At the MACE-MPA-0 (machine-learned potential) level, Ni₃Ir₄ in I4/mmm, #139 shows an enthalpy of formation of 0.04 eV atom⁻¹.
According to PBE0@PBE, Rb₃Ag₃As₂ in R3̄m, #166 has a calculated min. direct gap of 2.754 eV.
According to rMS-RPBEl, Pd₂Ga₃ in P6₃/mmc, #194 has a calculated electronic band gap of 0.00 eV.
According to rev-vdW-DF2, Hf₂SnS₄Se₂ in P3m1, #156 has an energy at which optical absorption first reaches 10 per micrometre of 1.728 eV, a reflectivity R(λ = 589 nm) of 40.26 %, a n(589 nm) of 3.994, an imaginary refractive index (589 nm) of 1.341, a n(193 nm) of 1.933 and an imaginary refractive index (193 nm) of 2.520.
According to DFT-PBEsol, CaMgAg₃AuIn₂ in Cm, #8 has an a of 8.450 Å, a lattice parameter b of 4.698 Å, a length of lattice vector c of 8.594 Å, a theoretical density of 8.632 g/cm³ and a ⟨d_NN⟩ of 2.835 Å.
At the DFT-PBEsol level, Ba₆NiAu in P3̄1c, #163 shows a density of electronic states g(E) within roughly 0.4 eV on either side of the Fermi level of 0.920 states/eV per atom, a Voigt–Reuss–Hill shear modulus of 8.30 GPa, a Hill Young's modulus E_H of 20.79 GPa, an elastic constant C11 of 24.68 GPa, an elastic constant C12 of 8.39 GPa and an elastic constant C13 of 7.85 GPa.
At the DFT (r2SCAN) level, NaErTe₂ in R3̄m, #166 shows an enthalpy of formation of -1.63 eV atom⁻¹.
At the DFT (r2SCAN) level, Zn₅S₂Se₂Te in C2/m, #12 shows a theoretical density of 5.767 g/cm³, a ⟨d_NN⟩ of 2.495 Å, an a of 12.63 Å, a lattice parameter b of 3.736 Å, a length of lattice vector c of 9.439 Å and an interaxial angle β in the conventional cell of 119.0 °.
According to SevenNet-l3i5 (machine-learned potential), PbCa₃O₄ in Pm3̄m, #221 has a bulk modulus B_0 of 94 GPa.
According to hybrid DFT (HSE06), Be2Ge2PSbAs2 in P1 (P1 order with 58% unlike pairs) has a calculated electronic band gap of 0.44 eV.
At the rVV10 level, 2H-TaS2 in P63/mmc shows a mean atomic volume of 19.8 Å³/atom. In the lab, TaS2 (P63/mmc) shows a volume of 19.18 Å³/atom (diffraction).
At the DFT-PBEsol level, NaLi2CrO4 in I-42m (at 7.5 GPa) shows a calculated electronic band gap of 0.00 eV.